Simulation summary

| Compound | Space group | System | experiment | Functional | Remark | Result |
|---|---|---|---|---|---|---|
| Na3Bi | Fm-3m | (110) surface, 13.4 Å film | - | DFT (PBEsol) | - | workfunction 3.49 eV |
| Al3BN4 | Cm, monoclinic | - | - | DFT (PBEsol) | - | cell volume per atom 9.3 Å³ per atom |
| alpha-quartz SiO2 | P3221 | (0001) surface, 12.7 Å film | SiO2 (phase not stated): electron affinity = 0.9 eV | HSE06@PBE | - | electron affinity 3.93 eV |
| MgTiTa2O8 | P2, monoclinic | Ta-site Ru (6-fold site), 1 in every 4 substituted | - | HSE06 hybrid DFT | - | calculated HOMO-LUMO energy gap ΔEHL 2.430 eV; cell spin magnetic moment 3 μB; maximum local spin moment 1.577 μB |
| Ge | P63/mmc | (10-11) surface, 9.3 Å film | - | DFT (PBEsol) | - | DOS within ~0.2 eV of EF 0.424 states/eV per atom |
| D024 TiNi3 (0001) surface | - | 18.7 Å thick film | - | DFT (PBEsol) | - | workfunction 4.65 eV |
| ScInO3 (11-20) surface | R3c, rhombohedral | 8.1 Å thick film | - | r2SCAN meta-GGA | - | surface formation energy 1.55 J/m^2 |
| HfZr3O8 | P-42m, tetragonal | Zr-site Y (4-fold site), Y doping level: 16.7% | - | HSEsol | - | calculated maximum gap around the Fermi energy 5.446 eV; calculated HOMO-LUMO energy gap ΔEHL 0.000 eV; cell spin magnetic moment 1 μB; maximum local spin moment 0.074 μB |
| InGaSb2 | - | (11-20)-cut slab, slab thickness of about 9 Å | - | HSE06@PBE | - | calculated bandgap 1.37 eV |
| Sb4Se5S | Pmn21 | sheet, 2 layers | - | HSE06@PBE | - | calculated bandgap 1.34 eV |
| zinc-blende SiGe | - | - | - | PET-OMAD-S (machine-learned potential) | - | arithmetic mean of the Voigt and Reuss shear moduli 46.31 GPa; Hill-averaged Young's modulus 115.7 GPa; C11 121.0 GPa; C12 54.57 GPa; C44 57.87 GPa; isotropic Poisson ratio (VRH) 0.249 |
| Hf2RuNi | Fm-3m | - | - | DFT (PBE) | - | unit-cell parameter a 6.448 Å; volumetric mass density 12.80 g/cm³; average nearest-neighbour interatomic distance 2.792 Å; shortest interatomic distance 2.792 Å |
| Mo2Se3Te | P3m1, trigonal | neutral Se-on-Te antisite defect, 24-atom host supercell | Mo2Se3Te (alloy, P63/mmc): optical gap = 1.42 eV (1 layer, photoluminescence peak) | DFT-LDA | - | calculated maximum gap around the Fermi energy 0.685 eV; calculated HOMO-LUMO energy gap ΔEHL 0.685 eV |
| Ge3SiO8 | C2, monoclinic | neutral vacancy on the O sublattice (site 3 of 4), 24-atom simulation cell, with respect to the elemental phases | - | DFT (PBEsol) | - | formation energy E_f 3.95 eV |
| HfTi5C3N3 | Pm | neutral C vacancy (site 2 of 3), 24-atom cell, from the pure elements | - | DFT (PBE) | - | formation energy E_f 1.24 eV |
| Si6C5Ge | Pmm2, orthorhombic | Si-site Al (site 3 of 4), 1 in every 24 substituted | - | WC | - | DOS within ~0.4 eV of EF 0.055 states/eV per atom |
| HfZrV2Te8 | P2/m, monoclinic | - | - | LAK | - | net magnetization 0.21 Bohr magnetons per atom |
| rhombohedral Sb (11-20) surface | R-3m, rhombohedral | 8.7 Å thick film | bulk Sb (amorphous): band gap = 0.1 eV | r2SCAN meta-GGA | - | calculated bandgap 0.00 eV |
| InAlPAs | P3m1 | (11-20) surface, 4.1 Å film | - | DFT (PBEsol) | - | average nearest-neighbour interatomic distance 2.387 Å; film thickness measured between the outermost atomic centers 2.854 Å; shortest interatomic distance 2.309 Å |
| MgCdTe2 | R3m, rhombohedral | neutral vacancy on the Te sublattice (next to 1 Cd and 3 Mg), 28-atom simulation cell, with respect to the elemental phases | - | DFT (PBEsol) | - | formation energy E_f 2.99 eV |
| MgCd2SeTe2 | P3m1, trigonal | Se-site Bi, 1 in every 4 substituted | - | HSE06 hybrid DFT | doubtful | calculated maximum gap around the Fermi energy 0.540 eV |
| MgFeB4 | P6/mmm, hexagonal | - | - | DFT (PBE) | - | net magnetization 0.38 Bohr magnetons per atom |
| Pb3Sn | P63/mmc, hexagonal | - | - | DFT (PBEsol) | - | cell volume per atom 29.0 Å³ per atom |
| LiC (100) surface | Immm, orthorhombic | 10.9 Å thick film | - | DFT-LDA | - | ionization potential 6.22 eV |